We ran DFT-PBEsol on Ca2Pd2Mg (Immm) and found that its Debye temperature from elastic wave velocities is 279.6 K. When IrCu (P4/mmm) is calculated with DFT (LDA), the Debye temperature from elastic wave velocities is 313.7 K. Experiment gives ZnSe (F-43m) a Debye temperature of 278.5 K (from elastic constants, ultrasonic elastic constants at low temperature). When B1 ZnSe is calculated with PET-OMAD-S (machine-learned potential), the Debye temperature from elastic wave velocities is 299.8 K. When orthorhombic ScIn$_2$AlN$_4$ (Cmmm) is calculated with DFT-PBEsol, the Debye temperature from elastic wave velocities is 621.9 K. We ran AM05 on CsCl-type ScRu and found that its Debye temperature from elastic wave velocities is 364.1 K. We ran DFT-PBEsol on tetragonal TiIrAl$_2$ (I-4m2) and found that its Debye temperature from elastic wave velocities is 398.5 K. When VNbCB (P3m1) is calculated with DFT-PBEsol, the Debye temperature from elastic wave velocities is 739.4 K. When trigonal SrAlGeH (P3m1) is calculated with DFT-PBEsol, the Debye temperature from elastic wave velocities is 393.3 K. When rhombohedral GaAlAs$_2$ (R-3m) is calculated with DFT-PBEsol, the Debye temperature from elastic wave velocities is 255.2 K. We ran DFT-PBEsol on rhombohedral Cd$_2$STe (R-3m) and found that its Debye temperature from elastic wave velocities is 228.5 K. We ran PET-OMAD-S (machine-learned potential) on monoclinic BaAlSiH (Cm) and found that its Debye temperature from elastic wave velocities is 368.0 K. We ran DFT-PBEsol on NbMo2Al (P4/mmm) and found that its Debye temperature from elastic wave velocities is 411.2 K.